DFT results

Ca₃ClH₅ in Cmcm, #63 by hybrid DFT (HSE06) -> calculated electronic band gap 2.97 eV
O₃₂Sn₄Sr₂₃V in Cmmm, #65 by r2SCANh -> calculated electronic band gap 1.68 eV
Sn2Ge2O7 in C2 by DFT (r2SCAN) -> ρ_calc 5.71 g/cm³, formation energy with respect to competing phases 103 meV/atom, cohesive energy (E_coh) 4.77 eV per atom
Ce₂GdSi₂ in P4/mbm, #127, (201) facet by RPBE -> RPBE adsorption energy of O -3.064 eV
alpha-LiAlO2 in R-3m, (10-14) surface by r2SCAN+rVV10 -> E_vac − E_CBM (semilocal DFT) -1.17 eV, depth of the valence band maximum below the vacuum level in semilocal DFT 6.33 eV
CaO₉Ru₂Sr₃ in P2₁/c, #14 by DFT (r2SCAN) -> ΔEf -2.36 eV per atom
Al₁₃Ir₄ in C2/m, #12, (100) facet by DFT (r2SCAN) (remark: perhaps lowered by a distortion) -> surface energy σ 1.30 J/m²
C₂GeHfTa₂ in P6₃/mmc, #194, (202̄1) facet by DFT (r2SCAN) -> surface energy σ 2.06 J/m²
copper(I) oxide in Pn3̄m, #224, (111) facet by DFT (r2SCAN) -> E_vac − E_CBM (semilocal DFT) 4.16 eV, depth of the valence band maximum below the vacuum level in semilocal DFT 4.90 eV; vs lab value: ionisation energy = 5.78 eV ((111) face, 90 K, 6 eV laser photoemission); Cu2O (cuprite, Pn-3m): electron affinity = 3.1 eV (300 K, approximate value)
N₂SSe₂Y₄ in C2/m, #12 by DFT (r2SCAN) -> atomic volume 22.3 Å³/atom
AlZr in Fm3̄m, #225 by DFT (r2SCAN) -> ΔEf 0.03 eV per atom; vs lab value: AlZr (Cmcm): formation enthalpy = -106 kJ/mol, or -0.5493 eV/atom (Knudsen effusion)
SiW in P4/nmm, #129, (001) facet, sites: 2 by RPA, on RPBE's structures -> E_ads^RPA(CO) -0.47 eV
Ge₄Ni₄Sr₃ in Immm, #71 by DFT (r2SCAN) -> ΔEf -0.48 eV per atom
MgCd7Te8 in F-43m by a fit to the RPA's screening (on r2SCAN's bands) -> inverse screening length μ 1.12 Å⁻¹
Al₁₁O₂₄Se₂Sr₈Tl in P4̄, #81 by hybrid DFT (HSE06) -> calculated electronic band gap 3.40 eV
NiO₆Sr₂Te in P1̄, #2 by HSE06 (on a learned potential's structures, which DFT didn't relax again where its forces were small, with any size correction from that potential's own relaxations, and in HSE06's lattice) (remark: here with no correction for the supercell's size) -> HSE06 migration energy for vacancy-mediated O diffusion along the most favorable pathway 1.68 eV
clinopyroxene CoGe₂O₆Sr by r2SCAN+U -> ρ_calc 5.11 g/cm³, formation energy with respect to competing phases -5 meV/atom
NiS₄Zr₂ in C2/m, #12, (100) facet by DFT (r2SCAN) -> surface energy σ 0.41 J/m²
Hg11Cd12FeO24 in C2/m by DFT (r2SCAN) -> rigidity modulus 17 GPa, modulus of elasticity 45 GPa
HfN₄Zr₃ in R3̄m, #166, Vac_N×, N-rich by DFT (r2SCAN) -> E_form 3.52 eV
BiZn2FeTi2(PO4)6 in R3, gap: own, wavelength: 589, thickness: 500 by r2SCAN+U with independent particles and r2SCAN+U's gap, at 589 nm -> index of refraction at λ = 589 nm (if hν is below the direct bandgap) 2.05, birefringence at 589 nm (if below the direct band gap) 0.035
AlGaS₄Sr in Fddd, #70 by hybrid DFT (HSE06) -> calculated Eg (direct) 4.21 eV
HfRhSi in Pnma, #62, isolated Mo solute atom by DFT (r2SCAN) -> E_sol(Mo) -0.39 eV, solution energy of Mo at the solubility limit -0.18 eV, volume change per Mo solute atom -5.7 Å^3
lanthanum fluoride selenide in P6₃/mmc, #194 by DFT (r2SCAN) -> rigidity modulus 45 GPa, modulus of elasticity 115 GPa